Computed values

BLYP predicts that substitutional Pb on the Mg site (PbMg) (13-fold site) in Ga2PtMg6 (P31m) (site fraction 1/36) has a N(E) within ~0.4 eV of EF of 0.361 states/eV per atom.
DFT-r2SCAN gives Sc6Ga2O (Fm-3m) a N(E) within ~0.4 eV of EF of 0.983 states/eV per atom.
r2SCAN+SOC gives substitutional Sc on the Y site (ScY) (next to 1 Ni and 6 Pt) in NiPt2Y3 (P21/m) (site fraction 1/12) a N(E) within ~0.4 eV of EF of 0.619 states/eV per atom.
DFT-HSE06 gives a neutral C interstitial in Ge6C (R3m) (42-atom cell) a N(E) within ~0.4 eV of EF of 0.044 states/eV per atom.
SG4 gives ZrHfGe (P-62m) a N(E) within ~0.4 eV of EF of 0.645 states/eV per atom.
DFT-PBEsol predicts that Pt5Ag3 (Cmmm) has a N(E) within ~0.4 eV of EF of 0.833 states/eV per atom, a shear modulus (VRH average) of 59.21 GPa, a Young's modulus (Voigt–Reuss–Hill average) of 162.6 GPa and a Poisson's ratio νH in the Hill approximation of 0.373.
DFT-HSE06 predicts that NiCoSi (Pnma) has a N(E) within ~0.4 eV of EF of 0.531 states/eV per atom.
HSE03 gives substitutional Co on the Cu site (CoCu) in CuPd7 (Fm-3m) (site fraction 1/4) (remark: doubtful) a N(E) within ~0.4 eV of EF of 0.602 states/eV per atom and a net magnetic moment of the simulation cell (spin only) of 14.29 Bohr magnetons.
vdW-DF-cx gives substitutional Cl on the N site (ClN) (site 2 of 2) in Al8C3N4 (R-3m) (site fraction 1/12) a N(E) within ~0.4 eV of EF of 0.122 states/eV per atom.
r2SCAN-L predicts that substitutional Cd on the In site (CdIn) (site 1 of 2) in In3CuPd12 (P4/mmm) (site fraction 1/6) has a N(E) within ~0.4 eV of EF of 0.815 states/eV per atom.
rVV10 predicts that a neutral Pt-site vacancy (VPt) (site 2 of 2) in Pt3SnSe8 (P-3m1) (supercell of 36 atoms) has a N(E) within ~0.4 eV of EF of 0.394 states/eV per atom.
r2SCAN+rVV10 predicts that Al2Ti5C3 MAX phase has a N(E) within ~0.4 eV of EF of 0.325 states/eV per atom.
DFT-HSE06 predicts that neutral H at an interstitial site (H_i) in ZnTi3N (P63/mmc) (supercell of 30 atoms) has a N(E) within ~0.4 eV of EF of 0.247 states/eV per atom.
DFT-HSE06 predicts that a neutral In-site vacancy (VIn) in Sn4InSr (Immm) (supercell of 24 atoms) has a N(E) within ~0.4 eV of EF of 0.347 states/eV per atom.
WC gives a neutral Ca-site vacancy (VCa) in La5Ca3Se8 (R-3m) (supercell of 32 atoms) a N(E) within ~0.4 eV of EF of 0.441 states/eV per atom.
optB88-vdW gives Fe3Ge (Pm-3m) a N(E) within ~0.4 eV of EF of 0.934 states/eV per atom, a spin polarization near the Fermi level of -52.28 % and a highest spin moment of any atom of 2.127 Bohr magnetons. In experiments on Fe3Ge (Pm-3m), the ordered moment is 2.2 μB (for Fe, by magnetisation measurements).
mTASK gives a neutral La-site vacancy (VLa) (site 4 of 5) in Al3AgLa12 (P4/mmm) (supercell of 32 atoms) a N(E) within ~0.4 eV of EF of 0.958 states/eV per atom.
DFT-r2SCAN predicts that a neutral La-site vacancy (VLa) (next to 8 La and 4 Y) in AlYLa6 (P4/mmm) (supercell of 32 atoms) has a N(E) within ~0.4 eV of EF of 1.357 states/eV per atom.
DFT-r2SCAN gives TiV2Nb2Cr2 (C2/m) a N(E) within ~0.4 eV of EF of 1.083 states/eV per atom and a formation energy referenced to the C2/m phases of Ti3Nb2Cr2 and V3Nb2Cr2 of -10.93 meV per atom.
DFT-r2SCAN predicts that a neutral Hf-site vacancy (VHf) in HfScN (P3m1) (supercell of 27 atoms) has a N(E) within ~0.4 eV of EF of 0.661 states/eV per atom.
N12 gives substitutional Fe on the Sb site (FeSb) (site 2 of 3) in hexagonal Sb2Te (site fraction 1/24) a N(E) within ~0.4 eV of EF of 0.289 states/eV per atom, a spin polarization near the Fermi level of -21.45 %, a net magnetic moment of the simulation cell (spin only) of 3.967 Bohr magnetons and a highest spin moment of any atom of 2.995 Bohr magnetons.
DFT (LDA) gives NpIrSn (P-62m) a N(E) within ~0.4 eV of EF of 2.161 states/eV per atom, a spin polarization near the Fermi level of 83.58 % and a highest spin moment of any atom of 3.159 Bohr magnetons.
optPBE-vdW gives a neutral Sn-site vacancy (VSn) (site 4 of 4) in Sn4GeSi9 (Cm) (supercell of 42 atoms) (remark: doubtful: a label or description may not fit the structure that was computed) a N(E) within ~0.4 eV of EF of 0.174 states/eV per atom.
DFT-r2SCAN predicts that Ag3Au2 (C2/m) has a N(E) within ~0.4 eV of EF of 0.244 states/eV per atom.
DFT-r2SCAN predicts that neutral C at an interstitial site (C_i) in ZnNi2V (P4/mmm) (supercell of 32 atoms) has a N(E) within ~0.4 eV of EF of 0.648 states/eV per atom.
r2SCAN+SOC gives neutral antisite Sn on the Rh sublattice (SnRh) in Sn2Rh3Ca (P6mm) (supercell of 36 atoms) a N(E) within ~0.4 eV of EF of 0.393 states/eV per atom.
DFT-HSE06 gives a neutral Y vacancy in YScCu (P31m) (27-atom cell) a N(E) within ~0.4 eV of EF of 0.625 states/eV per atom.
rSCAN gives a neutral Ni-on-Cu antisite in Mg2NiCu3 (R-3m) (24-atom cell) a N(E) within ~0.4 eV of EF of 0.444 states/eV per atom.
r2SCAN+D3(BJ)-ATM+SOC predicts that W3Ta5 (Im-3m) has a N(E) within ~0.4 eV of EF of 0.914 states/eV per atom.
DFT-HSE06 gives RuPdSb (F-43m) a N(E) within ~0.4 eV of EF of 0.456 states/eV per atom, a shear modulus (VRH average) of 53.02 GPa, a Young's modulus (Voigt–Reuss–Hill average) of 143.9 GPa, a stiffness matrix element C11 of 241.6 GPa, a stiffness matrix element C12 of 131.3 GPa and a stiffness matrix element C44 of 51.64 GPa.
r2SCAN+SOC predicts that a neutral Se interstitial in Y4TeSe2 (R-3m) (28-atom cell) has a N(E) within ~0.4 eV of EF of 0.464 states/eV per atom.
DFT-HSE06 predicts that substitutional Sc on the Zr site (ScZr) in CoIrZr2 (P4/mmm) (site fraction 1/16) (remark: not the ground state) has a N(E) within ~0.4 eV of EF of 0.395 states/eV per atom, a spin polarization near the Fermi level of 47.24 %, a net magnetic moment of the simulation cell (spin only) of 13.97 Bohr magnetons and a highest spin moment of any atom of 1.885 Bohr magnetons.